DFT results

ScGeSbSe4 [R3m, #160], (0001) plane strained biaxially by -0.8% by r2SCAN+rVV10 → theoretical band gap 0.24 eV
AsCl5 [C2/m], at 0.5 GPa by rev-vdW-DF2 (remark: doubtful) → hole mass (harmonic mean over directions) 1.873 m_e
MgMnO3 [Cmcm, #63] by DFT-r2SCAN (remark: not the ground state) → largest spin moment on one atom 2.605 μB; vs lab value: MgMnO3 (R-3): ordered moment = 2.527 μB (for Mn, 3 K, powder neutron diffraction)
Sr4Hg3Ga [Pmm2, #25] by DFT (LDA) → volume 29.5 Å³ per atom
Ta2In2O2BrCl7 [P1] by r2SCAN+rVV10 (remark: doubtful) → electron effective mass 0.87 electron masses
Y6SiGe5 [C2, #5] by DFT-r2SCAN → formation energy -0.98 eV per atom
Nb3CrAl2Si2 [P3m1] by PET-OMat-S (machine-learned potential) → bulk modulus 133 GPa
MgZnC2N4 [R-3m, #166] by DFT-HSE06 → theoretical smallest direct gap 4.317 eV